When hexagonal close-packed Ag (-2% biaxial strain parallel to (0001)) is calculated with SCC-DFTB (tight binding), the theoretical bandgap energy is 0.00 eV. Measurements on unstrained Ag (phase not stated) find a band gap of 0 eV (a metal, no gap). When ordered CdS₀.₅Se₀.₅ (P3m1) is calculated with HSE06@PBE, the theoretical direct gap Eg,dir is 1.446 eV. We ran Tersoff (force field) on SiC (P3m1) and found that its isotropic aggregate VS is 7.526 km/s and its Debye temperature (elastic) is 1132 K. Experiment gives SiC (phase not stated) a transverse speed of sound of 7640 m/s (ceramic, density 3.1 g/cm3, acoustic microscopy pulse echo) and a Debye temperature of 1200 K (298 K). We ran HSE06@PBE on ordered Cd₀.₇₅Hg₀.₂₅S (P4̄3m) (using the Cd₃HgSe₄ cell parameters) and found that its theoretical bandgap energy is 1.30 eV. When Ag₄Cu₃Al (Pmm2) is calculated with revPBE, the density of states within about 0.2 eV of the Fermi energy is 0.290 states/eV per atom. We ran r2SCAN on ordered Ge₀.₅Si₀.₅O₂ (C2) (uniaxial [001] strain of +1.5%) and found that its longest Si bond length in the first coordination shell is 1.621 Å and its mean lateral strain ε_lat is -0.361 %. When Mg5ZnO6 (C2/m) (+4.5% shear strain between [001] and [010]) is calculated with PBEsol (remark: doubtful), the hole effective mass (harmonic mean over directions) is 1.731 m₀. When Cs₂SeBr₃I₃ (R3m) is calculated with PBEsol, the cell volume per atom is 37.7 Å³ per atom. When a two-dimensional structure of ordered AlTe₀.₂₅Se₀.₅S₀.₂₅ (biaxial strain ε∥ = +1.5%) is calculated with PBE, the theoretical bandgap energy is 1.73 eV. We ran LDA on FeSe (Cmme) (-1.2% biaxial strain parallel to (001)) and found that its cell volume per atom is 17.4 Å³ per atom. When unstrained FeSe (P4/nmm) is measured, the volume is 19.66 Å³/atom (295 K, diffraction). When V₃PdCu₃Zn (P4mm) is calculated with PBE, the density of states within about 0.2 eV of the Fermi energy is 0.654 states/eV per atom. We ran HSE06 on ZrHfO4 (Pnc2) (on the lattice of ZrTiO4) and found that its theoretical bandgap energy is 6.27 eV.